orthorhombic NbZr2Ta5Si4 (Cmm2, no. 35)
functional: MACE-MPA-0 (machine-learned potential)
shear modulus (Hill average): 101.3 GPa
Young's modulus (Hill average): 259.8 GPa
Poisson's ratio (Hill average): 0.282
longitudinal speed of sound in a polycrystal: 5.616 km/s
transverse speed of sound in a polycrystal: 3.093 km/s
elastic Debye temperature: 400.0 K

Pb2SnS3 (P-3m1)
functional: SevenNet-0 (machine-learned potential)
shear modulus (Hill average): 21.39 GPa
Young's modulus (Hill average): 56.19 GPa
elastic constant C11: 78.64 GPa
elastic constant C12: 32.31 GPa
elastic constant C13: 41.45 GPa
elastic constant C33: 64.96 GPa

K2Be2AsSb (P-6m2)
functional: LDA
remark: doubtful
shear modulus (Hill average): 32.45 GPa
Young's modulus (Hill average): 78.30 GPa
elastic constant C11: 120.3 GPa
elastic constant C12: 32.71 GPa
elastic constant C13: 13.28 GPa
elastic constant C33: 65.08 GPa

tetragonal AgInTe2 (P4/mmm, no. 123)
functional: PET-MAD-S 1.6 (machine-learned potential)
shear modulus (Hill average): 24.56 GPa
Young's modulus (Hill average): 63.32 GPa
energy relative to the I-42d structure: 145.4 meV/atom
Poisson's ratio (Hill average): 0.289
longitudinal speed of sound in a polycrystal: 3.373 km/s
transverse speed of sound in a polycrystal: 1.838 km/s
measured: AgInTe2 (I-42d): transverse speed of sound 1.5 km/s (at room temperature, by ultrasonic pulse-echo, on a polycrystal); AgInTe2 (diamond-like, I-42d): longitudinal speed of sound 3.159 km/s (ceramic, ultrasonic resonance interference)

altaite (PbTe)
functional: PBE
shear modulus (Hill average): 23.99 GPa
Young's modulus (Hill average): 59.59 GPa
elastic constant C11: 104.3 GPa
elastic constant C12: 5.55 GPa
elastic constant C44: 14.11 GPa
measured: shear modulus 22 GPa (cubic, 293 K, polycrystal average from single-crystal data), Young's modulus 56.9 GPa, C11 107.2 GPa (302 K, ultrasonic pulse-echo), C12 7.7 GPa (300 K), C44 13.43 GPa (altaite, 298 K)

orthorhombic In2GaSb2As (Imm2, no. 44)
functional: PET-OMAD-S+D3(BJ) (machine-learned potential)
shear modulus (Hill average): 21.85 GPa
Young's modulus (Hill average): 57.46 GPa
Poisson's ratio (Hill average): 0.315
Vickers hardness (empirical estimate): 3.300 GPa
longitudinal speed of sound in a polycrystal: 3.715 km/s
transverse speed of sound in a polycrystal: 1.932 km/s

tetragonal TiSiO4 (I4_1md, no. 109)
functional: MACE-MPA-0 (machine-learned potential)
shear modulus (Hill average): 140.8 GPa
Young's modulus (Hill average): 354.4 GPa
elastic constant C11: 466.0 GPa
elastic constant C12: 33.47 GPa
elastic constant C13: 173.9 GPa
elastic constant C33: 565.5 GPa

rhombohedral CGe2Si7 (R3m, no. 160)
functional: PET-OMat-S (machine-learned potential)
shear modulus (Hill average): 54.59 GPa
Young's modulus (Hill average): 135.3 GPa
elastic constant C11: 152.2 GPa
elastic constant C12: 50.08 GPa
elastic constant C13: 44.26 GPa
elastic constant C33: 201.7 GPa

L12 YIn3
functional: LDA
shear modulus (Hill average): 32.68 GPa
Young's modulus (Hill average): 84.68 GPa
elastic constant C11: 109.6 GPa
elastic constant C12: 48.77 GPa
elastic constant C44: 34.30 GPa
Poisson's ratio (Hill average): 0.296

trigonal Cd3Zn3TeS2Se3 (P31m, no. 157)
functional: Stillinger-Weber (force field)
shear modulus (Hill average): 33.95 GPa
Young's modulus (Hill average): 86.70 GPa
elastic constant C11: 112.6 GPa
elastic constant C12: 43.23 GPa
elastic constant C13: 38.34 GPa
elastic constant C33: 117.8 GPa

Cu2O (Pn-3m)
functional: PBEsol
remark: doubtful
shear modulus (Hill average): 4.16 GPa
Young's modulus (Hill average): 12.36 GPa
elastic constant C11: 159.6 GPa
elastic constant C12: 143.1 GPa
elastic constant C44: 2.53 GPa
Poisson's ratio (Hill average): 0.486
measured: shear modulus 10.35 GPa (Cu2O type, Hill average from single-crystal elastic constants, ultrasonic pulse), Young's modulus 30.12 GPa (cuprite), C11 126.1 GPa (cuprite, 293 K), C12 105 GPa, C44 12.1 GPa (pulse-echo), Poisson's ratio 0.453 (Cu2O type, 293 K, Hill average from single-crystal elastic constants, ultrasonic pulse)

rhombohedral Mg2GeSiO6 (R3, no. 146)
functional: SevenNet-0+D3(BJ) (machine-learned potential)
shear modulus (Hill average): 99.96 GPa
Young's modulus (Hill average): 252.9 GPa
elastic constant C11: 368.6 GPa
elastic constant C12: 140.7 GPa
elastic constant C13: 79.67 GPa
elastic constant C33: 298.3 GPa